Computed values

[r2SCAN meta-GGA] cubic Ga₁₂Gd₄Pd (No. 229): largest atomic moment = 7.11 μB, magnetisation = 0.00 T, size of the spin polarisation at Fermi level = 0.00 %, lead of parallel spins over the best other order = -22 meV per magnetic atom
[r2SCAN meta-GGA] Mn2FeAu2 (I4/mmm): largest atomic moment = 3.91 μB, magnetisation = 0.00 T, size of the spin polarisation at Fermi level = 0.00 %, lead of parallel spins over the best other order = -23 meV per magnetic atom
[the study of adsorption in HSE06+D4 (starting from r2SCAN's structures)] monoclinic AsGePt₂Se₂(001) slab (No. 4): adsorption energy of H by HSE06+D4 = -0.35 eV, adsorption energy of S by HSE06+D4 = 0.54 eV, adsorption energy of H less that of S by HSE06+D4 = -0.89 eV
[r2SCAN meta-GGA] monoclinic BaCaCdGa₂GeO₈ (No. 7): formation energy = -2.27 eV per atom
[r2SCAN+rVV10] Y5Ge3 (P63/mcm), (11-22) surface: surface energy = 1.39 J/m²
[r2SCAN+rVV10] triclinic Bi₁₉LiMg₁₉Na₁₈RhSr₂ (No. 1): theoretical band gap = 0.00 eV
[HSE06 hybrid DFT] O₄SiZn₂ phase III: formation energy = -2.17 eV per atom [measured: O4SiZn2 (willemite, R-3): formation enthalpy -379.8 kcal/mol (298 K)]
[r2SCAN meta-GGA] orthorhombic Cu₂NiSr₃ (No. 62): net magnetic moment = 0.00 μB per atom
[r2SCAN meta-GGA] Ba16AgHf3O24 (P-1), (1-10) surface: ionization potential = 3.49 eV
[r2SCAN meta-GGA] orthorhombic LaN₂OTa(010) slab (No. 33): surface energy = 1.44 J/m²
[HSE06 hybrid DFT] Mg2Zn3Sb4O15 (P3c1): theoretical band gap = 2.55 eV
[r2SCAN+rVV10] KAlTe2 (I-42d), (102) surface: surface energy = 0.41 J/m²
[r2SCAN meta-GGA] rhombohedral C₂Cu₂Ti₃ (No. 166): formation energy = -0.55 eV per atom
[r2SCAN+rVV10] monoclinic LuTe₃(001) slab (No. 4): surface energy = 0.15 J/m²
[an optimally tuned hybrid (PBE-based)] rhombohedral As₂CdMgSe₂Sr₃ (No. 160): tuned share of exact exchange at short range = 31.0 %, spread of the Wannier function that it's tuned on = 3.35 Å²
[r2SCAN+rVV10] orthorhombic Ge₂Sr₅Te₂ (No. 64): formation energy = -1.32 eV per atom
[r2SCAN meta-GGA] alpha-BaCu₂Se₂: volume = 21.7 Å³ per atom [measured: volume 21.75 Å³/atom (diffraction)]
[r2SCAN meta-GGA] rhombohedral OsSSe(022̄1) slab (No. 146): surface energy = 1.57 J/m²
[r2SCAN meta-GGA] L12 AlCo₃: theoretical band gap = 0.00 eV
[r2SCAN+rVV10] cubic Ca₂Ir (No. 227): net magnetic moment = 0.00 μB per atom
[r2SCAN meta-GGA] hexagonal AlLaNi(202̄1) slab (No. 189), no spin: surface energy = 1.14 J/m²
[r2SCAN meta-GGA] Nd6Y6B5I49 (C2): density = 4.02 g/cm³, energy above competing phases = 14 meV/atom
[r2SCAN meta-GGA] orthorhombic Mg₂Se₈Sn₂Ti (No. 19), interstitial Cu (Cuᵢ): volume that one added Cu atom takes up = 6.1 Å³, change of the cell's net moment with one Cu atom added = 0.96 μB
[r2SCAN meta-GGA] Ta2WS6 (P63/mcm), (0001) surface: surface energy = 0.04 J/m²
[HSE06 hybrid DFT] triclinic Cs₈GeS₁₆Zn₁₁ (No. 1): theoretical band gap = 2.82 eV
[rev-vdW-DF2] monoclinic SeTeW (No. 12): net magnetic moment = 0.00 μB per atom
[r2SCAN meta-GGA] tetragonal Ge₂SbTeTi₂ (No. 129): shear modulus = 44 GPa, Young's modulus = 102 GPa
[r2SCAN meta-GGA] orthorhombic BC₂La₃N(201) slab (No. 63): work function = 1.98 eV
[r2SCAN meta-GGA] orthorhombic LaS₄Y₂ (No. 63): net magnetic moment = 0.00 μB per atom
[HSE06 hybrid DFT] tetragonal AsMg₆N₂P (No. 121): theoretical band gap = 2.27 eV
[r2SCAN+U] monoclinic Co₁₆O₃₂PdSr₇ (No. 6): density = 5.86 g/cm³, energy above competing phases = 96 meV/atom
[r2SCAN meta-GGA] MnTi2O5 (C2/c): volume = 10.9 Å³ per atom